Simulation summary

* Cu2NbAs2 in P-3m1: LDA theoretical band gap 0.00 eV
* Mo$_{4}$Ni$_{3}$ in #191: HSEsol+SOC theoretical band gap 0.00 eV
* La$_{2}$Cu$_{2}$Sn in #71: HSE06 theoretical band gap 0.00 eV
* ZnB2GeO6 in R-3, rhombohedral: B3LYP theoretical band gap 6.00 eV
* Ba2SrCu6Ga3 in C2/m: HISS theoretical band gap 0.00 eV
* Cs$_{2}$HfCl$_{2}$I$_{4}$ in #12: MS0 theoretical band gap 2.76 eV
* MnFe2Si3 in Cmmm, on the lattice of MnFe2Ge3: r2SCAN theoretical band gap 0.00 eV
* 4H-SnS$_{2}$, biaxially strained by +1.5% in the (0001) plane: DD-RSH-CAM theoretical band gap 2.25 eV [lab value: unstrained SnS2 (4-layer polytype, P63mc): band gap = 2.22 eV (optical absorption)]
* In$_{2}$Al$_{2}$As$_{3}$Sb in #160, uniaxially strained by +1% along [1-100]: optB86b-vdW theoretical band gap 0.00 eV
* LiNbO3-type ZnTiO3 in R3c, -4.5% uniaxial strain along [0001]: r2SCAN+D3(BJ)-ATM theoretical band gap 3.29 eV [lab value: unstrained ZnTiO3 (R-3): band gap = 3.1 eV]
* ZnCdSn$_{2}$P$_{2}$As$_{2}$ in #5, +3% strain along the [001] axis, no transverse cell relaxation: r2SCAN0 theoretical band gap 1.48 eV
* Au3Al in Immm: HISS theoretical band gap 0.00 eV
* Lu$_{2}$InBiO$_{6}$ in #146: AK13 theoretical band gap 3.36 eV
* Zr$_{2}$Rh$_{2}$AsP in #115: GW (G0W0 from HSE06) theoretical band gap 1.93 eV
* CdSnZn$_{2}$Te$_{4}$ in #12, +3% biaxial strain in (010), no Poisson relaxation: PBEsol theoretical band gap 0.00 eV
* Li$_{2}$PbGeS$_{4}$ in #121, uniaxially strained by +1.2% along [001]: DD-r2SCANH theoretical band gap 3.44 eV [lab value: unstrained Li2PbGeS4 (I-42m): band gap = 2.41 eV]